Simulation summary

ordered Ga₀.₅Al₀.₅P in #156 was studied in DFT (PBEsol), where its lowest optical phonon frequency at Γ (imaginary shown as negative) equals 85.66 cm^-1, its average high-frequency dielectric constant equals 9.460 and its mean long-wavelength refractive index equals 3.076. PbSnCO in P3m1 was studied in rev-vdW-DF2, where its lowest optical phonon frequency at Γ (imaginary shown as negative) equals 45.83 cm^-1. hexagonal close-packed platinum (+3% biaxial strain parallel to (0001)) was studied in EAM (force field), where its mean atomic volume equals 15 Å^3/atom. In experiments on unstrained Pt (Fm-3m), the volume is 15.09 Å³/atom (diffraction). Within DFT (r2SCAN), C1 Hf2 N3 V2 in #12 (+1% biaxial strain parallel to (100)) is found to have a mean density of states in a window of roughly ±0.2 eV centred on E_F of 0.513 states/eV per atom, an E(ε) − E(0) of 3.538 meV/atom and a mean in-plane stress (negative in compression) of 5.289 GPa.